[HSE06@PBE] MgZnO2 (magnesium zinc oxide) [Cm], (010)-oriented surface, 6.5 Å film: calculated E_gap = 3.87 eV [measured: Mg0.5Zn0.5O (alloy): band gap 4.5 eV (film, metastable solid solution)]
[HSE06@PBE] As4S2OSe3, atomically thin sheet: calculated E_gap = 1.59 eV
[AM05] Fe3NiSb3As5 [Pm]: calculated E_gap = 0.00 eV
[AM05] InGa2SbAs2 [P3m1], (11-20) surface, 4.3 Å film: calculated E_gap = 1.46 eV
[TPSS] Ga2AlAsSb2, (010)-cut slab, about 9 Å thick ({100} on the underlying tetragonal axes), with N for the outermost As: calculated E_gap = 0.00 eV
[GGA-PBEsol] HfTaCrN3 (hafnium tantalum chromium nitride) [Imm2], (010)-oriented surface, 4.4 Å film: calculated E_gap = 0.00 eV
[DFT-LDA] ZrMo2S6 (zirconium molybdenum sulfide) [Cm]: calculated E_gap = 0.00 eV
[HSE06@PBE] Sb2SeTe2 [R3m], sheet, 1 layer: calculated E_gap = 1.18 eV [measured: bulk Sb2SeTe2 (alloy, R-3m): band gap 0.24 eV (300 K, infrared transmission)]
[DFT-LDA] FeCoNi2 intermetallic [Pmmm]: calculated E_gap = 0.00 eV
[GGA-PBEsol] MgHg2ZnTe4 (magnesium mercury zinc telluride) [I-4]: calculated E_gap = 0.54 eV
[HSE] CsLaZnTe3 (cesium lanthanum zinc telluride) [Cmcm]: calculated E_gap = 2.34 eV [measured: band gap 2.12 eV (orthorhombic, approximate)]
[GGA-PBEsol] Al3AsSb2 [P3m1]: calculated E_gap = 0.39 eV
[HSE06@PBE] Ge2SeTe [Pmc21], atomically thin sheet, 1 layer: calculated E_gap = 1.23 eV
[r²SCAN] ScCrFeCoO6 [R3]: calculated E_gap = 1.18 eV
[GGA-PBE] B1 calcium monoselenide: calculated E_gap = 2.10 eV [measured: band gap 3.85 eV (NaCl type, single crystal, 2 K, indirect, X conduction band to Γ valence band)]
[PBE+U] VNbO4 (vanadium niobium oxide) [Cmmm]: calculated E_gap = 0.00 eV